With r2SCAN-L, we obtain for monoclinic Cs2WO2S2 (space group #15) (-1.5% biaxial strain in the (001) plane) a theoretical smallest direct gap of 3.012 eV. With PBEsol, we obtain for monoclinic gold aluminum gallium selenide Au3AlGa2Se6 (space group #12) a mean distance from Al to its 6 nearest neighbours of 2.539 Å and a mean distance from Ga to its 6 nearest neighbours of 2.575 Å. Calculations on tetragonal Cs2TeCl4IBr (space group #107) with r2SCAN yield a density of 3.767 g/cm³, a mean distance to the nearest neighbour of 2.902 Å, a lattice constant a of 7.863 Å, a lattice constant c of 10.58 Å, a mean distance from Br to its nearest neighbour of 2.740 Å and a mean distance from I to its nearest neighbour of 2.922 Å. Calculations on In5GaAs2Bi4 (space group C2) with r2SCAN yield a density of states within about 0.4 eV of the Fermi level of 0.069 states/eV per atom. With HSE06, we obtain for monoclinic intermetallic Pt2AgAu (space group #10) (+2% biaxial strain in the (001) plane) (remark: doubtful) an energy relative to the unstrained cell of 11.98 meV/atom. Calculations on Mo2Co3Pt (space group P-6m2) with PBEsol yield a bulk modulus of 254 GPa. Calculations on SiO2 (space group C2) (-0.8% biaxial strain in the (010) plane) with HSE06 yield a theoretical smallest direct gap of 7.516 eV. Experiment gives unstrained SiO2 (P42/mnm) an optical gap of 8.75 eV (single crystal, 290 K, optical absorption threshold). With SevenNet-l3i5 (machine-learned potential), we obtain for Sc3CuO (space group Pm-3m) (remark: without LO-TO splitting) a top optical phonon of 391 cm⁻¹. With PBEsol, we obtain for Rh3PtAl4 (space group Pmmm) (at 3 GPa) a density of states within about 0.2 eV of the Fermi level of 0.266 states/eV per atom. Calculations on orthorhombic WP2 (tungsten diphosphide) (space group #36) (+4.5% shear strain between [010] and [100]) with r2SCAN yield a theoretical band gap of 0.0 eV. Experiment gives unstrained WP2 (Cmc21) a band gap of 0 eV (a metal, no gap). With LDA, we obtain for tetragonal vanadium niobium carbide VNbC2 (space group #141) a theoretical band gap of 0.0 eV. With rVV10, we obtain for hexagonal YHI2 (space group #194) a bulk modulus of 28 GPa. With PBEsol, we obtain for trigonal BaSr2ZrAl2O9 (space group #164) (+0.5% biaxial strain in the (0001) plane) a theoretical band gap of 0.0 eV. With r2SCAN+SOC, we obtain for cubic copper zinc germanide CuZnGe (space group #216) a density of states within about 0.2 eV of the Fermi level of 0.290 states/eV per atom and a mean Fermi velocity of 11.21 10⁵ m/s. With optB88-vdW, we obtain for rhombohedral Ga2AsTe (space group #166) a density of states within about 0.2 eV of the Fermi level of 0.344 states/eV per atom and a mean Fermi velocity of 9.054 10⁵ m/s. Calculations on trigonal ordered Mg2Ge0.5Si0.5O4 (space group #156) with PBEsol yield an energy of formation of -2.6 eV per atom. With Hartree-Fock, we obtain for orthorhombic potassium palladium selenide K2PdSe2 (space group #71) a theoretical band gap of 7.6 eV. With GAM, we obtain for Hg4SSe2Te (space group P-4m2) an elastic constant C44 of 17.55 GPa, a Poisson's ratio (Hill average) of 0.334, a longitudinal speed of sound in a polycrystal of 2.668 km/s, a transverse speed of sound in a polycrystal of 1.332 km/s and an elastic Debye temperature of 138.4 K. With r2SCAN, we obtain for YFe2Ge2 (space group I4/mmm) (remark: doubtful: it relaxed to a cell whose proportions differ from the given one's by over 8%) a density of states within about 0.4 eV of the Fermi level of 0.412 states/eV per atom, a spin polarisation near the Fermi level of -22.46 % and a largest spin moment on one atom of 2.789 μB. Calculations on tetragonal zirconium tantalum nitride ZrTa2N (space group #129) with PET-OMAD-S (machine-learned potential) yield an energy of formation of -1.0 eV per atom. Calculations on orthorhombic intermetallic PdInSn (space group #46) with PBEsol yield a theoretical band gap of 0.0 eV. With PBEsol, we obtain for hexagonal ordered Sn0.5Ge0.5 (space group #187) (+1.5% uniaxial strain along [0001]) a density of states within about 0.2 eV of the Fermi level of 0.065 states/eV per atom, an energy relative to the unstrained cell of 2.185 meV/atom and a uniaxial stress, positive in tension of 1.586 GPa. Calculations on Ca2Y2AgAuTe6 (space group Amm2) (+2% biaxial strain in the (001) plane) with r2SCAN (remark: without LO-TO splitting) yield a top optical phonon of 176 cm⁻¹. With r2SCAN, we obtain for cubic intermetallic ZrCu2Sn (space group #225) an energy of formation of -0.2 eV per atom.